{"compound": "Ni₂BaGeSi", "space_group": "I4mm", "method": "PBE", "density of electronic states g(E) within roughly 0.2 eV on either side of the Fermi level [states/eV per atom]": 0.581}
{"compound": "SnC₉Si₆", "space_group": "P3m1", "method": "PBE", "density of electronic states g(E) within roughly 0.4 eV on either side of the Fermi level [states/eV per atom]": 0.135}
{"compound": "AlIn₃P₄", "space_group": "P4̄3m", "system": "(001) biaxial strain, ε∥ = +2.4%, ε⊥ = 0", "method": "r2SCAN", "electron effective mass [m₀]": 0.11}
{"compound": "Zr₅C₂N₃", "space_group": "R3̄m", "system": "-2.4% equibiaxial strain in (0001)", "method": "PBE", "density of electronic states g(E) within roughly 0.2 eV on either side of the Fermi level [states/eV per atom]": 0.253}
{"compound": "Ti₂LaKO₆", "space_group": "P4/mmm", "system": "-0.8% equibiaxial strain in (001)", "method": "PET-OMat-S (machine-learned potential)", "strain energy per atom [meV atom⁻¹]": 1.538, "avg. in-plane stress (+ = tension) [GPa]": -2.552}
{"compound": "MgCuPb₂O₄", "space_group": "P4/mmm", "method": "LDA", "E_form [eV atom⁻¹]": -1.03}
{"compound": "Ga₂InN₃", "space_group": "I4̄m2", "system": "+2% uniaxial deformation along [001]", "method": "PBEsol", "volume [A^3/atom]": 12.7}
{"compound": "Ge₄SSeTe₂", "system": "2D sheet", "method": "rev-vdW-DF2", "VBM depth below vacuum [eV]": 4.45}
{"compound": "MgNaHBr₂", "space_group": "Pmmm", "method": "PBEsol", "a-axis lattice constant [Å]": 3.710, "b lattice parameter [Å]": 3.763, "c-axis length [Å]": 7.443, "ρ [g/cm^3]": 3.325, "average nearest-neighbor distance ⟨dNN⟩ [Å]": 2.468, "min. H–1NN distance [Å]": 1.855}
{"compound": "BiSb", "space_group": "P6₃mc", "method": "PBE+D4", "volume [A^3/atom]": 40.4}
{"compound": "AlAgSeS", "space_group": "I2₁2₁2₁", "method": "r2SCAN", "harmonic mean of the directional hole effective masses [m₀]": 1.043}
{"compound": "C3Si2", "space_group": "R3m", "system": "-2% biaxial strain in the (11-20) plane", "method": "revTPSS", "remark": "doubtful: the gap is so narrow that the bands may be crossed or inverted", "computed minimum vertical band gap [eV]": 1.508}
{"compound": "ZrTiS₄", "space_group": "P3̄m1", "system": "+1.2% equibiaxial strain in (0001)", "method": "r2SCAN+D3(BJ)", "strain energy per atom [meV atom⁻¹]": 2.970, "avg. in-plane stress (+ = tension) [GPa]": 1.989}
{"compound": "Zn₂Mg₂STe₃", "space_group": "Cm", "method": "PBE0@PBE", "computed minimum vertical band gap [eV]": 2.662}
{"compound": "FeCu₆GeS₈", "space_group": "F4̄3m", "system": "-2.4% equibiaxial strain in (001)", "method": "PBEsol", "computed band gap Eg [eV]": 0.00}
{"compound": "chalcopyrite GaCuSe₂", "method": "PBEsol", "a-axis lattice constant [Å]": 5.590, "c-axis length [Å]": 11.12, "ρ [g/cm^3]": 5.568, "average nearest-neighbor distance ⟨dNN⟩ [Å]": 2.402, "min. Ga–1NN distance [Å]": 2.445, "longest Ga bond length in the first coordination shell [Å]": 2.445, "experimental value": "a = 5.596, c = 11.004 Å (298 K, X-ray diffraction), density = 5.56 g/cm³ (chalcopyrite)"}
{"compound": "Sn₃S₄Se₂", "system": "2D sheet, uniaxial ΔL/L0 = +1.5% along the in-plane direction orthogonal to a shortest lattice vector", "method": "HSE06@PBE", "computed band gap Eg [eV]": 1.59}
{"compound": "layered hexagonal ScN", "method": "PBEsol", "remark": "without LO-TO splitting", "highest phonon wavenumber at q = 0 (without LO–TO splitting) [1/cm]": 503, "experimental value": "ScN (Fm-3m): highest zone-centre phonon = 340.7 cm⁻¹ (film, spectroscopic ellipsometry)"}
{"compound": "GaBiO₃", "space_group": "R3̄", "system": "in the unit cell of BiInO₃", "method": "PBEsol", "average nearest-neighbor distance ⟨dNN⟩ [Å]": 2.173, "Ga-site bond length averaged over the 6 nearest neighbours [Å]": 2.126}
{"compound": "HfSSe", "space_group": "P3m1", "system": "uniaxial [112̄0] strain of +2%, laterally clamped", "method": "r2SCAN", "computed minimum vertical band gap [eV]": 1.791}
{"compound": "ZrHfS₄", "system": "2D sheet, uniaxial strain of +2.4% parallel to the shortest primitive vector", "method": "PBE", "minimum optical phonon frequency ω_min at the Γ point (imaginary modes negative) [1/cm]": 51.66}
{"compound": "ZrGeSi₂O₈", "space_group": "Pm", "method": "PBEsol", "Zr-site bond length averaged over the 6 nearest neighbours [Å]": 2.054}
{"compound": "L10 PtFe", "method": "PBEsol", "a-axis lattice constant [Å]": 2.689, "c-axis length [Å]": 3.731, "ρ [g/cm^3]": 15.45, "average nearest-neighbor distance ⟨dNN⟩ [Å]": 2.663, "experimental value": "a = 2.719, c = 3.722 Å (CuAu type (L1_0), primitive tetragonal cell, c/a = 1.369); PtFe (tetraferroplatinum, P4/mmm): density = 15.07 g/cm³"}
{"compound": "ZrHfN₂", "space_group": "P4/mmm", "method": "LDA", "density of electronic states g(E) within roughly 0.2 eV on either side of the Fermi level [states/eV per atom]": 0.308, "mean Fermi velocity ⟨vF⟩ [10⁵ m/s]": 10.13}